HgZn3S2Te2 in P3m1 by PET-OMAD-S (machine-learned potential) => V/N 24.8 Å³/atom
KAuC2N2 in R-3 by MACE-MPA-0 (machine-learned potential) => V/N 23.5 Å³/atom; vs measured: volume = 22.41 Å³/atom (diffraction)
Ta2Nb4AsP5 in Cm, +1% uniaxial strain along [010] by DFT (r2SCAN) => V/N 16.2 Å³/atom
2H-WSe2 in P63/mmc, +2% biaxial strain in the (0001) plane by r2SCAN+rVV10 => V/N 21.3 Å³/atom; vs measured: unstrained WSe2 (P63/mmc): volume = 20.15 Å³/atom (diffraction)
calcium titanium trioxide in P4mm by DFT (r2SCAN) => V/N 11.7 Å³/atom; vs measured: CaTiO3 (Pnma): volume = 11.17 Å³/atom (diffraction)
SrMgH4 in P4/mmm by DFT (PBE) => V/N 12.6 Å³/atom
VWN2 in Pmn21, ε_biax = +4.5% in the (001) plane by PET-OMat-S (machine-learned potential) => V/N 11.8 Å³/atom
Si2CSn in Pmm2, at a pressure of 6 GPa by DFT (PBE) => V/N 16.8 Å³/atom
Rb2TaNbO6 in Pmm2 by CHGNet 0.3.0 (machine-learned potential) => V/N 14.0 Å³/atom
TaNbO5 in Pmc21 by DFT (r2SCAN) => V/N 17.2 Å³/atom
TaSi2C3 in Cm by optB88-vdW => V/N 12.5 Å³/atom
MnFeTe2 in P-3m1, ε_biax = -0.5% in the (0001) plane by DFT (PBEsol) => V/N 18.6 Å³/atom
defect chalcopyrite mercury selenogallate in I-4, ε_biax = -3% in the (110) plane by PET-MAD-S 1.6 (machine-learned potential) => V/N 25.2 Å³/atom
W2MoO9 in Cmmm, -0.75% strain applied along the [001] axis by MACE-MPA-0 (machine-learned potential) => V/N 15.5 Å³/atom
SnSi4Ge5 in I-4, +2% strain applied along the [100] axis by DFT (r2SCAN) => V/N 22.8 Å³/atom
cobalt(II) aluminate in Fd-3m, ε_biax = +3.6% in the (001) plane by DFT (PBEsol) => V/N 9.7 Å³/atom
C54-titanium disilicide, -2.4% strain applied along the [100] axis by DFT (LDA) => V/N 13.3 Å³/atom; vs measured: unstrained TiSi2 (Fddd): volume = 14.14 Å³/atom (diffraction)
Zn3InScO6 in R3m by MACE-MPA-0 (machine-learned potential) => V/N 12.9 Å³/atom
Si3CSn2 in P3m1, ε_biax = +4.5% in the (0001) plane by SCAN => V/N 22.5 Å³/atom
perovskite SrTaNO2, ε_biax = +3% in the (100) plane by PET-OMat-S (machine-learned potential) => V/N 13.8 Å³/atom
MoRu3 in P63/mmc, +1.5% biaxial strain in the (0001) plane by DFT (PBE) => V/N 14.5 Å³/atom
NaCuH2O2 in C2 by PBE+D4 => V/N 11.4 Å³/atom
WMoS2Se2 in P3m1, ε_biax = +1.2% in the (0001) plane by GFN1-xTB (tight binding) => V/N 18.7 Å³/atom
Al8P3As5 in Pm, -3.6% strain applied along the [001] axis by GFN1-xTB (tight binding) => V/N 21.1 Å³/atom
MgZnO2 in P-6m2, -0.8% strain applied along the [0001] axis by DFT (PBEsol) => V/N 11.2 Å³/atom
Li5In4 in P-3m1 by DFT (PBEsol) => V/N 18.7 Å³/atom
BN in F-43m by MACE-MPA-0 (machine-learned potential) => V/N 6.0 Å³/atom; vs measured: volume = 5.91 Å³/atom (diffraction)
MnCoNi6 in R-3m, at a pressure of 16 GPa by MEAM (force field) => V/N 10.4 Å³/atom
Y3Si6N11 in P4bm by DFT (PBEsol) => V/N 11.8 Å³/atom
MnP-type nickel monosilicide in Pnma by SevenNet-l3i5 (machine-learned potential) => V/N 12.2 Å³/atom; vs measured: volume = 12.15 Å³/atom (diffraction)
SnVS3Se in P3m1, at a pressure of 6 GPa by DFT (LDA) => V/N 17.3 Å³/atom
InAu2Sn in F-43m by DFT (PBE) => V/N 22.3 Å³/atom